Simulation summary

[r2SCAN+D3(BJ)] V₂SnS₆ (C2/m, no. 12), magnetic moments reversed on every other (010) plane: largest atomic spin magnetic moment = 0.897 μ_B, energy difference E − E_FM (reference initialized as FM) = 120.3 meV per V atom
[HSE06] wolframite-type MoNiO₄, -1% biaxial strain parallel to (001): largest atomic spin magnetic moment = 1.725 μ_B, total energy per atom referenced to zero strain = 2.116 meV per atom, mean biaxial stress (tension positive) = -2.928 GPa [measured: unstrained MoNiO4 (C2/m): ordered moment = 1.45 μB (for Ni, 1.5 K, neutron powder diffraction)]
[HSE06] Fe₂YO₆ (P3̄1m, no. 162): largest atomic spin magnetic moment = 2.118 μ_B
[HSE06] Np₂S₅ (P4₂/nmc, no. 137) (remark: doubtful: the k-mesh, or the interpolation on it, may be too coarse): largest atomic spin magnetic moment = 2.925 μ_B
[PBEsol] CoIr₉Ru₂ (P4/mmm, no. 123), +0.5% biaxial strain parallel to (100) (remark: doubtful): largest atomic spin magnetic moment = 0.656 μ_B
[PBEsol] CuGdO₂ (P6₃/mmc, no. 194): largest atomic spin magnetic moment = 6.760 μ_B
[PBEsol] CrCsSO₆ (P312, no. 149): largest atomic spin magnetic moment = 1.015 μ_B
[HSE06] FeKO₃ (Pm3̄m, no. 221), at the lattice parameters of KOsO₃: largest atomic spin magnetic moment = 3.477 μ_B, Hill-averaged Poisson ratio = 0.161, longitudinal sound velocity v_l (polycrystalline) = 6.746 km s⁻¹, transverse acoustic velocity v_T in polycrystalline form = 4.287 km s⁻¹, Debye temperature from elastic constants = 620.9 K